We ran MS-PBEl on Be2Mg2STe3 (space group Pmm2, no. 25) and found that its reciprocal of the direction-averaged inverse hole effective mass is 0.452 m_e.
When ordered Bi2Te1.5S1.5 (space group Pmn2_1, no. 31) (strained +0.75% in shear between [010] and [100]) is calculated with DD-r2SCANH, the computed smallest direct gap is 1.264 eV. In the lab, unstrained Bi2Te1.5S1.5 (alloy, R-3m) shows a band gap of 0.2 eV (ARPES at 10-80 K).
We ran PET-OMat-S (machine-learned potential) on TiSi2C3 (space group P3m1, no. 156) and found that its ΔEf is -0.13 eV/atom.
When CaTiPt2Sn intermetallic (space group I-4m2, no. 119) is calculated with hybrid DFT (HSE06) (remark: without LO-TO splitting), the top zone-centre optical mode is 240 cm⁻¹.
When AuAg3 intermetallic (space group I4/mmm, no. 139) is calculated with DFT (PBEsol), the computed Eg is 0.00 eV.
We ran DFT (PBEsol) on Ag2InGaO4 (silver indium gallium oxide) (space group R-3m, no. 166) ((2,2) superlattice) and found that its ΔEf is -1.14 eV/atom.
When ZrPt2S5Se (space group Cm, no. 8) is calculated with rVV10, the ΔEf is -0.77 eV/atom.
When Sr2IrO3 (space group Immm) (on the lattice of Ba2IrO3) is calculated with SevenNet-0 (machine-learned potential) (remark: without LO-TO splitting), the top zone-centre optical mode is 453 cm⁻¹.